Q: What does DFT (LDA) give for SrAgSeCl (P4/nmm, tetragonal) (on the lattice of SrAgTeCl)?
A: The calculated band gap is 0.68 eV.

Task: estimate the hybrid DFT (HSE06) result for LuVO4 (Cmcm).
Answer: calculated band gap 4.86 eV
Experiment gives LuVO4 (I41/amd) a band gap of 3.76 eV (optical absorption).

Task: estimate the hybrid DFT (HSE06) result for Ca2PdSi (Amm2, orthorhombic).
Answer: calculated band gap 0.00 eV

Q: What does HISS give for La2GaAl2Sn (Amm2, orthorhombic)?
A: The calculated band gap is 0.00 eV.

Task: estimate the hybrid DFT (HSE06) result for ordered Sn0.25Ge0.75O2 (Immm, orthorhombic).
Answer: calculated band gap 3.28 eV

Task: estimate the DFT (PBEsol) result for LiZrNO (Pmmn).
Answer: calculated band gap 1.71 eV

Task: estimate the hybrid DFT (HSE06) result for LaNbO4 (lanthanum orthoniobate) (Cmc21, orthorhombic).
Answer: calculated band gap 4.42 eV
In the lab, LaNbO4 (C2/c) shows an optical gap of 4.35 eV (from a fit that allows for excitons, at an unstated temperature, by diffuse reflectance, on a powder).

Task: estimate the PBEsol+DMFT result for C40 CrSi2 (P6222).
Answer: calculated band gap 0.29 eV
Experiment gives it a band gap of 0.35 eV (C40, single crystal).

Task: estimate the WC result for CdBr3 (C2).
Answer: calculated band gap 2.23 eV

Q: What does hybrid DFT (HSE06) give for ordered AlAs0.5Sb0.5 (Pmn21, orthorhombic)?
A: The calculated band gap is 1.39 eV.

Task: estimate the hybrid DFT (HSE06) result for CsMgAuSe2 (P2/c, monoclinic).
Answer: calculated band gap 3.10 eV

Task: estimate the optB88-vdW result for NaSnGaF6 (P312, trigonal).
Answer: calculated band gap 3.79 eV